Computed values

Q: What does r2SCAN+D3(BJ) give for Hf3Sc3Ru4Ga2 in I4/mmm?
A: The volume is 16.9 Å³ per atom.

Q: What does SevenNet-l3i5 (machine-learned potential) give for ZnGeO3 in Amm2 (+1% uniaxial strain along [010])?
A: The volume is 14.9 Å³ per atom.

Task: estimate the GGA-PBEsol result for Pb2SnS2Te in P-3m1 (+2.4% uniaxial strain along [0001]).
Answer: volume 27.5 Å³ per atom

Q: What does LDA give for cristobalite-type AlPO$_{4}$ in I$\bar{4}$ (under uniaxial strain of +2.25% in the [100] direction)?
A: The volume is 13.9 Å³ per atom.
In the lab, unstrained AlPO4 (P3221) shows a volume of 12.88 Å³/atom (298 K, diffraction).

Task: estimate the LDA result for Y3Sb2Te in P-3m1.
Answer: volume 27.9 Å³ per atom

Q: What does r2SCAN+D3(BJ) give for black P (under uniaxial strain of -0.75% in the [100] direction)?
A: The volume is 19.4 Å³ per atom.
Experiment gives unstrained P (Cmce) a volume of 19.03 Å³/atom (293 K, diffraction).

Q: What does MACE-MPA-0 (machine-learned potential) give for TaNbMoAl in P4mm?
A: The volume is 16.8 Å³ per atom.

Q: What does HISS give for Sc$_{6}$Co$_{2}$NiPt$_{3}$ in I4mm (remark: doubtful)?
A: The volume is 17.1 Å³ per atom.